tetragonal MnPtCoNi5 (P4/mmm) by SevenNet-0 (machine-learned potential) => formation energy -0.03 eV per atom
monoclinic SrAgO2 (C2/m), uniaxially strained by -1.2% along [001] by DFT-r2SCAN => strain energy per atom 0.621 meV/atom, axial stress under uniaxial loading (tensile positive) -1.079 GPa
monoclinic ordered Al0.25Ga0.75P0.25As0.25Sb0.5 (Pm) by r²SCAN+D4 => effective mass of electrons 0.14 m0
MgLa2 (Cmcm), +1% biaxial strain in the (001) plane by DFT-HSE06 => density of electronic states g(E) within roughly 0.2 eV on either side of the Fermi level 1.002 states/eV per atom, strain energy per atom 1.606 meV/atom, avg. in-plane stress (+ = tension) 0.648 GPa
tetragonal ordered AlP0.25As0.5Sb0.25 (I-42m) by GFN1-xTB (tight binding) => elastic stiffness coefficient c44 40.94 GPa, Poisson's ratio (Voigt–Reuss–Hill average) 0.319, calculated Vickers hardness (empirical relation) 4.357 GPa, longitudinal sound velocity vl (polycrystalline) 5.330 km s⁻¹, polycrystalline transverse sound velocity 2.747 km s⁻¹, elastic-constant Debye temperature TD 325.4 K
tetragonal Rb2PoBr6 (I4/m) by LAK => calculated Eg 2.91 eV
orthorhombic MgSi2O5 (Cmcm) by DFT-PBEsol => B0 173 GPa
Cu3AlGa2O6 (C2/m) by DFT-HSE06 => effective mass of electrons 0.52 m0
monoclinic InGeS3 (C2/m), biaxially strained by -2% in the (001) plane by rVV10 => cell volume per atom 23.3 Å^3/atom
Al5Ge3 (P1), on the lattice of Si5Ge3 by HISS+SOC => calculated Eg 0.00 eV
L12 Fe3Ge by DFT-PBEsol => density of electronic states g(E) within roughly 0.2 eV on either side of the Fermi level 0.764 states/eV per atom, average vF 2.415 10⁵ m/s, DOS spin polarization near EF -64.02 %, largest atomic spin magnetic moment 2.140 μ_B [experiment: ordered moment = 2.2 μB (for Fe, magnetization and Mossbauer spectroscopy)]
MgZnSe2 (P-4m2) by DFT-r2SCAN => formation energy -1.14 eV per atom